HfBa<sub>2</sub>OS<sub>3</sub> (C2/m, monoclinic) / PET-MAD, harmonic, on a structure that the potential relaxed and DFT didn't / lowest Γ-point optical phonon frequency from a machine-learned potential (negative if imaginary): 43 cm^-1 / ML-potential frequency of the top Gamma-point phonon excluding the LO shift: 713 cm^-1 / minimum phonon frequency over cell-doubling q-points with a machine-learned interatomic potential (negative values denote imaginary frequencies): 34 cm^-1 / most negative phonon frequency (MLIP, 0 if no imaginary modes): 0 cm^-1 / highest phonon frequency from a machine-learned interatomic potential: 755 cm^-1 / average phonon frequency from a machine-learning interatomic potential: 191 cm^-1
lithium vanadium oxyfluoride (Cmcm, orthorhombic) / r2SCAN+U / ΔH<sub>f</sub>: -2.65 eV atom⁻¹
Sn<sub>4</sub>Pd<sub>3</sub>Fe<sub>2</sub>Ti<sub>4</sub> (P4<sub>2</sub>/nmc, tetragonal) / DFT (r2SCAN) (remark: the magnetic order is undecided) / total magnetic moment per atom: 0.00 μB per atom
La3InO6 (C2/m) / a learned potential, on a structure that the potential relaxed and DFT didn't / volume after relaxation with a machine-learning interatomic potential instead of DFT: 15.37 Å3/atom / formation energy from a machine-learning potential on its own relaxed structure without DFT relaxation: -3.208 eV atom⁻¹ / MLIP energy above competing phases (MLIP-relaxed structure, no DFT relaxation): 108 meV/atom
TiGeO4 (Cmmm) / hybrid DFT (HSE06) / calculated minimum direct band gap: 2.90 eV
VRuO<sub>5</sub> (C2/c, monoclinic) / r2SCAN+rVV10 / ΔH<sub>f</sub>: -1.74 eV atom⁻¹
AgMgAs (Pnma, orthorhombic) / r2SCAN+rVV10 / atomic volume: 19.3 Å3/atom; vs experiment: AgMgAs (F-43m): volume = 20.25 Å³/atom (diffraction)
Si<sub>3</sub>B<sub>22</sub>C<sub>4</sub> (Cm, monoclinic), (010) facet / DFT (r2SCAN) / ionization energy: 5.26 eV
FeMn<sub>3</sub>Nb<sub>12</sub> (Fm-3, cubic) / DFT (r2SCAN) / ΔH<sub>f</sub>: 0.01 eV atom⁻¹
Fe<sub>4</sub>SI<sub>6</sub> (C2, monoclinic) / r2SCAN+U+rVV10 / atomic volume: 35.9 Å3/atom
Al<sub>3</sub>LaTe<sub>6</sub> (Cc, monoclinic) / r2SCAN+rVV10 / density ρ: 4.89 g/cm^3 / cohesive energy: 3.88 eV atom⁻¹
CoGeNS<sub>2</sub> (P2<sub>1</sub>/c, monoclinic) / r2SCAN+rVV10 / density ρ: 4.68 g/cm^3 / decomposition energy (negative if stable): 168 meV/atom / cohesive energy: 4.24 eV atom⁻¹
BiZn<sub>2</sub>Au (Cm, monoclinic) / r2SCAN+rVV10 / total magnetic moment per atom: 0.00 μB per atom
ZnSiP2 (P-4m2), no spin / r2SCAN+rVV10 / density ρ: 3.45 g/cm^3 / cohesive energy: 3.75 eV atom⁻¹; vs experiment: ZnSiP2 (I-42d): density = 3.39 g/cm³ (X-ray)
CoNiIr3In2 (Aem2) / DFT (r2SCAN) / site magnetic moment (max.): 2.15 μ_B / spontaneous magnetization: 0.43 T / absolute DOS spin polarization at E<sub>F</sub>: 20 %
AlScLa<sub>2</sub>O<sub>6</sub> (P2<sub>1</sub>/c, monoclinic) / hybrid DFT (HSE06) / calculated minimum direct band gap: 5.94 eV